Benchmark for Pr4Ga2O9 (P21/c)

Volume. Calculations give 15.99 Å³/atom with r2SCAN. Measurements give 15.62 Å³/atom (295 K, diffraction).